- monoclinic CdPb₄Te₅ (space group C2/m, No. 12), pressurized to 1.5 GPa: PET-OMat-S (machine-learned potential) volume 32.9 Å³/atom
- monoclinic AsB₂Sb (space group Cm, No. 8), 50% unlike-species pairs, Cm ordering: GW (G₀W₀@HSE06) computed bandgap energy 1.36 eV
- tetragonal In₃NaP₂Te₂ (space group P4̄m2, No. 115): SevenNet-l3i5 (machine-learned potential) (remark: doubtful: the cell is unstable against strain in DFT) bulk modulus B 33 GPa
- triclinic AlAsO₄ (space group P1, No. 1): DFT (PBEsol) volume 15.2 Å³/atom; vs measured: AlAsO4 (P3121): volume = 13.66 Å³/atom (diffraction)